We ran HSE06@PBE on a sheet of GeBrI (P3m1) (2 layers) and found that its calculated band gap is 2.71 eV. When the (010) facet of diaspore (HAlO2) (slab thickness = 4.3 Å) is calculated with HSE06@PBE, the calculated band gap is 5.75 eV. We ran r²SCAN+rVV10 on a nanosheet of WSSe (P-3m1, No. 164) (N = 5 layers) and found that its calculated band gap is 0.38 eV. Experiment gives WSSe (P3m1) an optical gap of 1.84 eV (film, 1 layer, photoluminescence band centre). When a nanosheet of MoWS4 (C2/m, No. 12) (N = 3 layers) is calculated with PBE+D3(BJ), the calculated band gap is 1.03 eV. Experiment gives MoWS4 (alloy, P63/mmc) a band gap of 2.2 eV (1 layer, 300 K, scanning tunnelling spectroscopy).